First-principles data

RhBiSe (space group P213, #198), same cell size and shape as RhSbSe
functional: GW (G0W0 from r2SCAN)
theoretical direct band gap: 1.234 eV

In2GaF5 (space group I4mm, #107)
functional: DFT (LDA)
theoretical direct band gap: 2.375 eV

zinc blende AlAs, under uniaxial strain of +1.5% in the [110] direction
functional: LAK
theoretical direct band gap: 2.736 eV
observed: unstrained AlAs (zinc blende, F-43m): smallest direct gap = 2.9 eV (photoresponse of surface barrier contact)

InAl4Sb5 (space group Imm2, #44), under biaxial strain of +3% in the (001) plane, other dimensions fixed
functional: AM05
theoretical direct band gap: 0.574 eV

MgCN2 (space group P63/mmc), +0.75% shear strain between [1-100] and [11-20]
functional: hybrid DFT (HSE06)
theoretical direct band gap: 5.343 eV

Sn2PtS3Se3 (space group Cm)
functional: DFT (r2SCAN)
theoretical direct band gap: 1.456 eV

ScAlTa2O8 (space group Cmmm, #65)
functional: evGW@r2SCAN
theoretical direct band gap: 4.867 eV

LuCoH6 (space group R-3m), +1.5% biaxial strain in the (0001) plane
functional: mTASK
theoretical direct band gap: 2.951 eV